First-principles data

Formula  Symmetry  Case  Functional  Result
CaLa4Te4  I4/m  -  DFT (r2SCAN)  K0 43 GPa
majindeite (Mg2Mo3O8)  -  (11-20)-oriented surface  DFT (r2SCAN)  r2SCAN molecular adsorption energy of H2 -0.16 eV
BeScAlO4  Pnma  -  a fit to the RPA's screening (on r2SCAN's bands)  inverse screening length μ 1.46 Å⁻¹
C2PtW3(0001) surface  P-6m2  -  DFT (r2SCAN)  surface formation energy 2.69 J m-2
BC3Hf8N4  R-3m  -  DFT (PBEsol)  density ρ 13.23 g cm⁻³; formation energy ΔEcp relative to the most competing phases 40 meV/atom; electronic DOS g(EF) 0.22 per eV per atom
As2In5Mg2P8Si2Tl  P-421m  -  DFT (r2SCAN)  K0 66 GPa
Hf5Pt2Cu3In3Sn2  C2  -  r2SCAN+rVV10  density ρ 11.32 g cm⁻³; formation energy ΔEcp relative to the most competing phases 36 meV/atom; cohesive energy 5.42 eV atom⁻¹
RhSc2  I4/mmm  -  DFT (r2SCAN)  magnetic moment 0.37 μB/atom
Pd5Si2  C2/c  -  DFT (r2SCAN)  magnetic moment 0.00 μB/atom
L12 HfPt3  Pm-3m  -  DFT (r2SCAN)  density ρ 19.72 g cm⁻³; formation energy ΔEcp relative to the most competing phases -143 meV/atom; cohesive energy 7.00 eV atom⁻¹; electronic DOS g(EF) 0.05 per eV per atom
ordered AlSb0.5As0.5  I-42d  -  HSEsol  mean atomic volume 25.4 Å³ per atom
AsBa35GdGe15O4  Pm  -  hybrid DFT (HSE06)  calculated bandgap 0.00 eV
Mg8N6Zn  P63/mcm  -  DFT (r2SCAN)  calculated bandgap 1.53 eV
Bi3AlO6  P1  -  r2SCANh  ΔHf -1.72 eV atom⁻¹
CsPt2CuSi  I-4m2  -  DFT (r2SCAN)  mean atomic volume 24.9 Å³ per atom
VRu3  P-3m1  -  DFT (r2SCAN)  ΔHf -0.04 eV atom⁻¹
AlBaLaO5Sr  Ima2  -  PBEsol ΔSCF, scaled to measurement  first 4f-to-5d absorption energy E_abs of Ce(III) 2.85 eV; 5d-to-4f radiative transition energy of trivalent cerium 2.54 eV
KInTe2  I4/mcm  -  hybrid DFT (HSE06)  calculated minimum direct band gap 1.99 eV; calculated SOC-corrected band gap 1.58 eV
BaNiO2  Pnma  -  DFT (r2SCAN)  magnetic moment 0.00 μB/atom
Ca2O8Si3  P-1  -  hybrid DFT (HSE06)  mean atomic volume 17.6 Å³ per atom
Zr3Tl2B4  P-6m2  -  DFT (r2SCAN)  density ρ 8.96 g cm⁻³; cohesive energy 5.81 eV atom⁻¹; electronic DOS g(EF) 0.37 per eV per atom
Au3B2Hg2Pt10  P31m  -  DFT-LDA  density ρ 19.63 g cm⁻³; formation energy ΔEcp relative to the most competing phases 48 meV/atom; electronic DOS g(EF) 0.48 per eV per atom
O7RbTl3V2  P3m1  N dopant on an O site  r2SCAN, against HSE06's band edges  dopant acceptor level above the VBM 0.75 eV; trap depth of the deepest defect level, relative to the nearest band edge 0.75 eV
LiCa2Mg2AlN4  C2/m  -  DD-r2SCANH  calculated bandgap 4.19 eV